- Rb$_{4}$RhO$_{4}$ [C2/m]: SCAN+rVV10 max. atomic spin moment m$_{s}$ 1.620 Bohr magnetons
- copper(II) metaborate [C2/c]: MS-B86bl (remark: not the ground state) max. atomic spin moment m$_{s}$ 0.706 Bohr magnetons
- VB$_{2}$F$_{8}$ [C2/m]: r2SCAN+D3(BJ) max. atomic spin moment m$_{s}$ 2.453 Bohr magnetons
- MnFe$_{2}$Al$_{3}$ [P4/mmm], under 8 GPa: HSE06 (remark: doubtful: the run may have ended in a false, metastable or unconverged electronic or spin state) max. atomic spin moment m$_{s}$ 3.671 Bohr magnetons
- CsVTe2 [C2/c]: PBEsol+SOC max. atomic spin moment m$_{s}$ 1.976 Bohr magnetons, largest absolute orbital contribution to an atom's magnetic moment 0.011 Bohr magnetons
- stannite-type Cu$_{2}$CoGeSe$_{4}$: SCAN+rVV10 max. atomic spin moment m$_{s}$ 2.180 Bohr magnetons
- CsErS2 [R-3m]: r²SCAN max. atomic spin moment m$_{s}$ 2.796 Bohr magnetons
- NiZrF$_{6}$ [Fm$\bar{3}$m], +1.5% equibiaxial strain in (001): AM05 max. atomic spin moment m$_{s}$ 1.711 Bohr magnetons, strain energy 5.086 meV atom⁻¹, avg. in-plane stress (+ = tension) 3.155 GPa
- Cs$_{2}$CoCl$_{6}$ [Fm$\bar{3}$m]: r²SCAN max. atomic spin moment m$_{s}$ 0.844 Bohr magnetons
- CeZrPd$_{2}$Sb$_{2}$ [C2/m], +1.5% [11$\bar{2}$0] uniaxial strain: PBEsol max. atomic spin moment m$_{s}$ 0.709 Bohr magnetons, strain energy 1.868 meV atom⁻¹, uniaxial stress (tension positive) 1.903 GPa
- NiCrF$_{6}$ [R$\bar{3}$]: MGGAC max. atomic spin moment m$_{s}$ 1.924 Bohr magnetons
- Ba$_{2}$VO$_{4}$ [I4/mmm], biaxially strained by +3% in the (100) plane, cell otherwise fixed: optB86b-vdW+U max. atomic spin moment m$_{s}$ 0.992 Bohr magnetons
- LaNiO4 [P-1], +2% uniaxial strain along [001], other dimensions held: HISS max. atomic spin moment m$_{s}$ 0.925 Bohr magnetons
- nickel(II) orthosilicate [Fd$\bar{3}$m]: r2SCAN+rVV10 max. atomic spin moment m$_{s}$ 1.681 Bohr magnetons; vs experimental value: Ni2SiO4 (Pnma): ordered moment 2.03 μB (for Ni, 2 K, neutron powder diffraction)
- VH$_{4}$O$_{2}$Br$_{2}$ [C2/m]: rMS-RPBEl (remark: not the ground state) max. atomic spin moment m$_{s}$ 2.691 Bohr magnetons
- ScSbCo$_{2}$O$_{6}$ [R3]: SCAN+rVV10 (remark: not the ground state) max. atomic spin moment m$_{s}$ 2.685 Bohr magnetons